| Compound | Symmetry | System | lab value | Method | Remark | Result |
|---|---|---|---|---|---|---|
| PbF2 | Immm | O substituting for F, under +1.6% of biaxial strain in the (110) plane, 6.25% O | undoped PbF2 (phase not stated): band gap 5.8 eV (300 K) | PBE | - | theoretical largest E<sub>g</sub> near the Fermi energy 3.050 eV; theoretical HOMO-LUMO energy gap ΔE<sub>HL</sub> 0.229 eV |
| K2BiSbO6 | R3 | - | - | PBE | - | incompressibility 57 GPa |
| α-silicon nitride | - | neutral N vacancy (site 4 of 4), 28-site supercell | - | PBEsol | - | net spin magnetization integrated over the cell 1 μB; maximum local spin moment 0.053 μB |
| Bi2 S1 Sb2 Se5 | - | sheet | - | LDA | - | CBM depth below vacuum 5.4 eV |
| zinc-blende indium arsenide | - | Fe-for-In substitution, site fraction 1/16 | - | r2SCAN | doubtful | net spin magnetization integrated over the cell 5 μB |
| trigonal Ge3 N8 Si3 | P31c, trigonal | - | - | PET-OMat-S (machine-learned potential) | - | Voigt–Reuss–Hill shear modulus 111.0 GPa; E<sub>VRH</sub> 278.8 GPa; elastic constant C<sub>11</sub> 334.9 GPa; elastic constant C<sub>12</sub> 122.6 GPa; elastic constant C<sub>13</sub> 105.5 GPa; elastic constant C<sub>33</sub> 377.6 GPa |
| half-Heusler LuNiSb | F-43m | neutral Sb-on-Ni antisite, 24-atom cell | - | r2SCAN | - | average outward relaxation of the first-neighbor shell around the defect 0.239 Å; greatest distance moved by any host atom 0.300 Å |
| tetragonal Ge1 O4 Si1 | P-42<sub>1</sub>m, tetragonal | (100) surface plane, film thickness 6.5 Å | - | PET-OMat-S (machine-learned potential) | - | surface energy 0.9 J/m^2 |
| monoclinic Hf2 S4 Te2 Zr1 | C2/m, monoclinic | sheet, 1L nanosheet | - | PBE+D3(BJ) | - | hole effective mass (harmonic mean over directions) 0.221 m_0 |
| orthorhombic Li2 Ru1 Sb2 | Cmcm, orthorhombic | - | - | PBEsol | - | unit-cell edge length a 6.035 Å; lattice constant b 13.91 Å; cell length c 4.980 Å |
| NbW2MoS8 | P3m1 | neutral Mo-on-W antisite (site 1 of 2), 36-atom cell, from the pure elements | - | LDA | doubtful: it includes the strain energy of another functional's geometry | energy of formation -0.3 eV |
| orthorhombic barium titanate | Amm2, orthorhombic | Cs-for-Ba substitution, biaxial ε<sub>∥</sub> = +1% on (001), doping level 1/6 | - | LDA | - | unit-cell edge length a 3.974 Å; lattice constant b 5.662 Å; cell length c 5.629 Å; doped-site bond distance d<sub>avg</sub>, averaged over the 12 nearest neighbours 2.878 Å; atomic volume change ΔΩ/Ω<sub>0</sub> 0.745 % |
| rhombohedral Br1 Cl1 Tl2 | R-3m, rhombohedral | (11-20) surface plane, film thickness 4.5 Å | - | LDA | doubtful: it includes the strain energy of another functional's geometry | surface energy 0.2 J/m^2 |
| orthorhombic Hf1 N1 Ti1 | Cmmm, orthorhombic | (010) surface plane, film thickness 11.2 Å | - | rev-vdW-DF2 | - | work function Φ 3.7 eV |
| trigonal Al3 Cu1 Ni1 | P3m1, trigonal | (11-20) surface plane, film thickness 8.1 Å | - | MACE-MPA-0 (machine-learned potential) | - | surface energy 1.3 J/m^2 |
| trigonal Cr1 N2 Nb1 | P3m1, trigonal | - | - | PBEsol | - | total magnetic moment per atom 0.3 μ_B/atom |
| monoclinic C6 Ge1 Si6 Sn1 | Cm, monoclinic | neutral C-on-Si antisite defect (site 2 of 6), 42-site supercell | - | PBE | - | average outward relaxation of the first-neighbor shell around the defect -0.171 Å; greatest distance moved by any host atom 0.745 Å |
| tetragonal O6 Pb1 Sn2 Sr1 | P4/mmm, tetragonal | - | - | MACE-MPA-0 (machine-learned potential) | - | volume per atom 14 Å³/atom |
| Al2TaNbO8 | Cm | Ge substituting for Al (site 1 of 2), 1 in 6 | - | PBEsol | - | net spin magnetization integrated over the cell 1 μB; maximum local spin moment 0.163 μB |
| perovskite YTiO<sub>3</sub> | - | (001) surface plane, film thickness 7.8 Å | - | LDA | - | work function Φ 3.3 eV |
| rhombohedral Pb4 S3 Se1 | R-3m, rhombohedral | - | - | PBEsol | - | volume per atom 26 Å³/atom |
| Ni2SeTe | R3m | - | - | PBE+D3(BJ) | - | volume per atom 19 Å³/atom |
| GaS | P63mc | - | GaS (P63/mmc): volume 21.57 Å³/atom (diffraction) | LDA | - | volume per atom 21 Å³/atom |
| orthorhombic Hf2 N3 Sc1 | Immm, orthorhombic | - | - | PET-OMAD-S (machine-learned potential) | - | isotropic aggregate V<sub>S</sub> 3.935 km/s; elastic Debye temperature θ<sub>D</sub> 577.7 K |